Task: estimate the GGA-PBEsol result for Ag3Ru7 (P-6m2) (cell parameters taken from Ru7Rh3).
Answer: density of states N(E) averaged over approximately E_F ± 0.2 eV 0.647 states/eV per atom

Q: What does GGA-PBE give for ordered Mg0.5Zn0.5Te (Pm)?
A: The energy measured from that of the Cm ordering with an unlike-pair fraction of 58% is 3.604 meV atom⁻¹.

Q: What does r²SCAN give for Fe3Sn (P63/mmc) (AFM, alternating (0001) planes)?
A: The net magnetization is 0.0 μB per atom.
In the lab, Fe3Sn (P63/mmc) shows a saturation moment per atom of 1.7 μB (single crystal, 2 K, SQUID magnetometry).

Q: What does r²SCAN give for L12 InPt3 (Pm-3m) (+1.6% (111) biaxial strain, out-of-plane dimension fixed) (remark: doubtful: it includes the strain energy of another functional's geometry)?
A: The E_strained − E_unstrained is -1.406 meV atom⁻¹.

Q: What does r²SCAN give for AlAsNi2 (Pmn21) ((001) biaxial strain, ε = -0.8%)?
A: The density of states N(E) averaged over approximately E_F ± 0.2 eV is 0.299 states/eV per atom.

Q: What does rigid-ion Morse (force field) give for BaSrTi2O6 (Amm2) (-4.5% uniaxial strain along [001], other dimensions held) (remark: doubtful)?
A: The E_strained − E_unstrained is 27.60 meV atom⁻¹ and the uniaxial stress σ (positive in tension) is -16.65 GPa.

Q: What does rev-vdW-DF2 give for AlLaSi (I41md)?
A: The calculated energy gap is 0.0 eV.

Task: estimate the AM05 result for GeS3Sn2 (P-3m1).
Answer: formation enthalpy -0.4 eV atom⁻¹

Task: estimate the GGA-PBEsol result for Al2BiLaO6 (P42/mcm).
Answer: V/N 11 Å³/atom

Task: estimate the LDA result for ordered Ta0.5Nb0.5C (P-6) (-2.4% (0001) biaxial strain, out-of-plane dimension fixed).
Answer: density of states N(E) averaged over approximately E_F ± 0.4 eV 0.510 states/eV per atom

Task: estimate the PET-OMat-S (machine-learned potential) result for MnPtNi6 (P4/mmm).
Answer: V/N 12 Å³/atom

Task: estimate the LDA result for WZ AsGa.
Answer: electron band mass 0.03 mₑ
Experiment gives AsGa (zincblende, F-43m) an electron mass of 0.068 m_e (300 K).